Task: estimate the PET-OMat-S (machine-learned potential) result for V3CrAl2C2 (P3m1, trigonal).
Answer: lowest optical phonon at the zone centre (negative if imaginary) 101.2 cm⁻¹

Q: What does DD-r2SCANH give for BaSrScSbO6 (R3)?
A: The theoretical band gap is 6.56 eV.

Task: estimate the DFT-LDA result for Ti2VNi3 (R-3m, rhombohedral) (+2% uniaxial strain along [1-100]).
Answer: density of states within about 0.2 eV of the Fermi level 1.399 states/eV per atom

Q: What does PET-OMAD-S (machine-learned potential) give for TaVS5 (P-1, triclinic)?
A: The lowest optical phonon at the zone centre (negative if imaginary) is 64.79 cm⁻¹.

Q: What does GGA-PBEsol give for Mo2FeGaN (P4/mmm, tetragonal)?
A: The elastic constant C13 is 151.5 GPa, the elastic constant C33 is 412.8 GPa, the elastic constant C44 is 110.9 GPa, the largest spin moment on one atom is 1.378 μB, the Poisson's ratio (Hill average) is 0.294 and the longitudinal speed of sound in a polycrystal is 6.850 km/s.

Q: What does r²SCAN give for Ca3Mg2Li2P4 (P-3m1)?
A: The mean electron mass is 0.45 m_e.

Task: estimate the GGA-PBEsol result for Mg2Zn3S4Se (I-4m2, tetragonal).
Answer: bulk modulus 67 GPa

Task: estimate the HISS result for C34H44 (P-1) (at 3 GPa) (remark: doubtful).
Answer: hole mass (harmonic mean over directions) 3.932 m_e

Q: What does HSE06+D3 give for C8H16N2O8S2 (P-1, triclinic) (-0.5% uniaxial strain along [001])?
A: The longest distance from S to its first shell of neighbours is 1.337 Å.

Task: estimate the HSE result for Rh6CoNiAl8 (I4/mmm, tetragonal) (+1.5% biaxial strain in the (001) plane).
Answer: theoretical band gap 0.00 eV

Task: estimate the revTPSS result for GaIn4AsSb4 (R3m, rhombohedral).
Answer: density of states within about 0.2 eV of the Fermi level 0.070 states/eV per atom

Task: estimate the GGA-PBEsol result for CuNbO3 (P21/c, monoclinic) (-0.8% biaxial strain in the (100) plane).
Answer: volume 10.8 Å³/atom
In the lab, unstrained CuNbO3 (C2/m) shows a volume of 13.54 Å³/atom (diffraction).

Task: estimate the HSE06+BSE result for hafnium titanate (Cmmm, orthorhombic).
Answer: binding energy of the lowest direct exciton 0.512 eV and refractive index at 589 nm with excitons 2.382
When HfTiO4 (orthorhombic, Pbcn) is measured, the refractive index is 2.2 (film, at 550 nm, annealed, XPS Hf:Ti 0.38:0.62).

Q: What does GGA-PBEsol give for Pb4HgTe5 (I4/mmm, tetragonal) (-2% biaxial strain in the (001) plane)?
A: The volume is 31.3 Å³/atom.

Task: estimate the r²SCAN result for Ba4CuNiF12 (C2/m, monoclinic).
Answer: largest spin moment on one atom 1.641 μB

Task: estimate the HSE result for scandium oxyfluoride (R-3m, rhombohedral).
Answer: volume 10.8 Å³/atom
As measured, ScOF (P21/c) has a volume of 11.46 Å³/atom (diffraction).